| compound | space group | system | theory | result | lab value |
|---|---|---|---|---|---|
| rhombohedral CuILa$_3$Ru$_2$ | R3m, no. 160 | - | DFT (r2SCAN) | rms Fermi velocity 2.55 10⁵ m/s; intermediate-to-minimum plasma frequency ratio 2.5 | - |
| orthorhombic CrSi$_4$V | F222, no. 22 | - | DFT (r2SCAN) | density ρ 4.92 g/cm3; energy above the convex hull of competing phases 51 meV atom⁻¹; cohesive energy E$_c$ 4.79 eV/atom; electronic density of states at the Fermi level N(E$_F$) 0.17 per eV per atom | - |
| monoclinic MoO$_3$·H$_2$O | P2$_1$, no. 4 | - | r2SCAN+D4 | formation energy -1.64 eV/atom | H2MoO4 (P-1): formation enthalpy = -1.5487 eV/atom (white form) |
| tetragonal Fe$_2$OsSb$_3$Ta$_3$ | I-4m2, no. 119 | - | DFT (r2SCAN) | formation energy -0.22 eV/atom | - |
| cubic Li$_2$RhSi | F-43m, no. 216 | - | DFT (r2SCAN) | integrated solar absorptance A$_{sol}$ of an optically flat surface 26 %; LSPR quality factor −ε′/ε″ (λ = 633 nm) 1.27; reflectance R at λ = 633 nm 71 %; visible light transmission (VLT) at 10 nm film thickness 42 %; difference in reflectivity between polarization directions at a wavelength of 633 nm 0 points; ω$_p$,mid/ω$_p$,max (principal values) 1 | - |
| rhombohedral B$_2$HfK$_2$O$_6$ | R-3m, no. 166 | - | hybrid DFT (HSE06) | calculated bandgap 5.84 eV | - |
| double perovskite Ba$_2$BiO$_6$Y | Fm-3m, no. 225 | - | hybrid DFT (HSE06) | magnetic moment per atom 0.00 μB per atom | - |
| thortveitite-type lutetium pyrosilicate | - | - | DFT (r2SCAN) | formation energy -3.48 eV/atom | - |
| orthorhombic ClSeTl$_3$ | Cmcm, no. 63 | - | r2SCAN+rVV10, averaged at 300 K | mean hole effective mass m$_h$* 0.25 m0 | - |
| CuAl2-type CuIn$_2$ | I4/mcm, no. 140 | - | DFT (r2SCAN) | formation energy -0.03 eV/atom | - |
| tetragonal AuBa$_2$LiO$_4$ | P4/mmm, no. 123 | - | DFT (r2SCAN) | rigidity modulus 38 GPa; E-modulus 99 GPa | - |
| BaHgF4 | R-3m | - | DFT (r2SCAN) | density ρ 6.77 g/cm3; energy above the convex hull of competing phases 46 meV atom⁻¹; cohesive energy E$_c$ 3.85 eV/atom | - |
| rhombohedral Au$_7$CoCu$_2$O$_2$Pt | R3m, no. 160 | - | r2SCAN+rVV10 | formation energy -0.34 eV/atom | - |
| rhombohedral AlInTe$_3$ | R3m, no. 160 | - | r2SCAN+rVV10 | cell volume per atom 32.4 A^3/atom | - |
| monoclinic PbSeO$_3$ (lead selenite) | P2$_1$/m, no. 11 | - | hybrid DFT (HSE06) | calculated min. direct gap 4.12 eV; calculated electronic band gap E$_g$ with SOC included 3.83 eV | band gap = 3.17 eV |
| hexagonal BrCu$_2$La$_2$ | P-6m2, no. 187 | - | DFT (r2SCAN) | cell volume per atom 26.1 A^3/atom | - |
| Zr5AlSb3 | P63/mcm | - | DFT (r2SCAN) | magnetic moment per atom 0.00 μB per atom | - |
| RbBr2F | Pmc21 | - | DFT (r2SCAN) | density ρ 3.57 g/cm3; energy above the convex hull of competing phases 19 meV atom⁻¹; cohesive energy E$_c$ 2.52 eV/atom | - |
| BaGa2Te4 | Cccm | - | DFT (r2SCAN) | formation energy -0.95 eV/atom | - |
| orthorhombic BrHIRb | Ima2, no. 46 | - | r2SCAN+rVV10 | formation energy -1.01 eV/atom | - |
| 1T-SSeSn | - | - | r2SCAN+rVV10 | static dielectric constant κ 14.9 | - |
| orthorhombic PdBr$_2$ (palladium(II) bromide) | Pnnm, no. 58 | - | DFT (r2SCAN) | cell volume per atom 29.6 A^3/atom | PdBr2 (C2/c): volume = 27.39 Å³/atom (diffraction) |
| Ca2BCF3 | Cmce | - | an independent-particle absorption spectrum (r2SCAN+rVV10, shifted to HSE06's gap) | birefringence at 589 nm 0.119; n(589 nm) 1.49; calculated energy of the absorption threshold above the fundamental gap 0.03 eV | - |
| orthorhombic CsHNb$_2$O$_5$ | Imm2, no. 44 | spin polarisation off | DFT (r2SCAN) | density ρ 4.57 g/cm3; cohesive energy E$_c$ 5.76 eV/atom | - |